Within HSE06, Ga6P4AsSb (Pm) is found to have a theoretical largest gap near EF of 1.154 eV and a theoretical energy gap between occupied and unoccupied states of 1.154 eV.
AlCr3Se8Zn2 (R-3m, no. 166) was studied in LDA, where its theoretical largest gap near EF equals 0.259 eV and its theoretical energy gap between occupied and unoccupied states equals 0.259 eV.
Sb(Mg) in pyrite-type MgO2 (1 in every 16 substituted) was studied in sX-LDA, where its theoretical largest gap near EF equals 2.737 eV, its theoretical energy gap between occupied and unoccupied states equals 0.000 eV, its total magnetic moment per cell equals 1 μB and its highest spin moment of any atom equals 0.115 μB. In the lab, MgO2 (Pa-3) shows an optical gap of 4.41 eV (nanostructure, UV-Vis absorption).
Within DD-r2SCANH, Mn(Sc) in wolframite-type NbO4Sc (P2/c, no. 13) (1 in every 4 substituted) is found to have a theoretical largest gap near EF of 2.991 eV, a theoretical energy gap between occupied and unoccupied states of 2.991 eV, a total magnetic moment per cell of 4 μB and a highest spin moment of any atom of 3.553 μB. In experiments on undoped NbO4Sc (monoclinic wolframite-type, P2/c), the band gap is 4.8 eV (powder, UV-vis diffuse reflectance).
Ga(Cd) (site 1 of 4) in Cd4Mg3S6Se (Cm, no. 8) (1 in every 8 substituted) was studied in HSE06, where its theoretical largest gap near EF equals 2.445 eV and its theoretical energy gap between occupied and unoccupied states equals 0.000 eV.
BaH6IrNa (F-43m, no. 216) was studied in r2SCANh, where its theoretical largest gap near EF equals 4.326 eV and its theoretical energy gap between occupied and unoccupied states equals 4.326 eV.
thortveitite-type O7Sc2Si2 was studied in PBEsol+SOC, where its theoretical largest gap near EF equals 4.411 eV and its theoretical energy gap between occupied and unoccupied states equals 4.411 eV.
As(Te) (site 4 of 4) in HgS4Te4Zn7 (P3m1, no. 156) (1 in every 12 substituted) was studied in HSE06, where its theoretical largest gap near EF equals 0.269 eV and its theoretical energy gap between occupied and unoccupied states equals 0.000 eV.